Calculated properties

Formula	Space group	measured	Functional	r2SCAN+U volume at 300 K including vibrational effects [Å^3/atom]
Ba4Cu2O7	P21/c	-	r2SCAN+U, at 300 K with vibrations	16.31
Ba4Ag2O7	P21/c	-	r2SCAN+U, at 300 K with vibrations	17.54
jacobsite (MnFe2O4)	-	volume = 10.96 Å³/atom (diffraction)	r2SCAN+U, at 300 K with vibrations	11.20
MgVO3	Cmcm	MgVO3 (Cmmm): volume = 13.88 Å³/atom (diffraction)	r2SCAN+U, at 300 K with vibrations	13.99
PbMn2O6	P-31m	-	r2SCAN+U, at 300 K with vibrations	10.84
Cr4SiS8	F-43m	-	r2SCAN+U, at 300 K with vibrations	18.85
Mg2NiO3	C2/m	-	r2SCAN+U, at 300 K with vibrations	9.37
Na4NiO4	P-1	-	r2SCAN+U, at 300 K with vibrations	13.25
tetragonal spinel CuCr2O4	-	volume = 10.10 Å³/atom (293 K, diffraction)	r2SCAN+U, at 300 K with vibrations	10.34
NaMn3Br8	C2/m	-	r2SCAN+U+rVV10, at 300 K with vibrations	27.71
Ti2VO4	C2/m	-	r2SCAN+U, at 300 K with vibrations	11.28
HfVO4	C2/m	-	r2SCAN+U, at 300 K with vibrations	13.05